DFT results

When wurtzite ZnO (space group P63mc) is calculated with HSE03, the calculated energy gap is 2.25 eV. In the lab, it shows a band gap of 3.2 eV (300 K).
We ran LAK on η-Ru2Zr4N (at 4 GPa) and found that its average volume per atom is 17.2 Å³ per atom.
When NiTiSi2 (space group No. 123) (-1.5% biaxial strain in the (001) plane) is calculated with PET-OMat-S (machine-learned potential), the average volume per atom is 12.6 Å³ per atom.
We ran DFT-PBEsol on NiCo2Fe3 (space group No. 123) (-3.6% biaxial strain in the (001) plane) (remark: doubtful) and found that its direction-averaged in-plane stress σip (positive for tension) is 0.174 GPa.
When AlGaMgO4 (space group No. 74) (-1.5% biaxial strain in the (001) plane) is calculated with HSE06@PBE, the calculated minimum direct energy gap is 5.879 eV.
We ran GW (G0W0 from PBE) on aluminum nitride (+2.25% shear strain between [1-100] and [0001]) and found that its calculated minimum direct energy gap is 5.623 eV. When unstrained AlN (2H wurtzite, P63mc) is measured, the band gap is 6.3 eV (direct).
We ran DFT-PBEsol on HfO2 (space group P42/nmc) (-1.6% biaxial strain in the (001) plane) and found that its εzz (z normal to the (001) plane) is 0.746 %.
When hafnium tetrachloride (space group No. 15) is calculated with r²SCAN+D3(BJ), the calculated minimum direct energy gap is 4.296 eV.
When manganese sulfide (space group No. 166) is calculated with SevenNet-0 (machine-learned potential), the average volume per atom is 16.8 Å³ per atom. When MnS (F-43m) is measured, the volume is 21.95 Å³/atom (diffraction).
When WZrGeSi3 (space group No. 38) (on the lattice of TaWGeSi3) is calculated with DFT-PBE, the density of states N(E) averaged over approximately EF ± 0.2 eV is 0.338 states/eV per atom.
We ran DFT (r2SCAN) on CuPt-ordered Ga0.5Al0.5As (space group No. 160) and found that its calculated energy gap is 1.34 eV.
When potassium trisulfide (space group No. 36) (+3% biaxial strain in the (001) plane) is calculated with r²SCAN+D3(BJ)-ATM, the static εr is 6.9.
When Ga2In2P3Sb (space group No. 8) is calculated with DFT (r2SCAN) (remark: doubtful: it includes the strain energy of another functional's geometry), the formation energy per atom is -0.32 eV/atom.
We ran GW (G0W0 from PBE) on ordered Ga0.75Al0.25N (space group No. 38) (+2% uniaxial strain along [010]) and found that its calculated energy gap is 3.26 eV. When Ga0.75Al0.25N (alloy, P63mc) is measured, the band gap is 3.95 eV (film, 106 nm, 300 K, spectroscopic ellipsometry).
We ran DFT-PBEsol on zirconium silicate (space group No. 11) (remark: doubtful) and found that its directionally averaged hole effective mass (harmonic mean) is 2.629 m0.
We ran DFT-PBEsol on ZrAl2CaO6 (space group No. 123) and found that its calculated energy gap is 1.78 eV.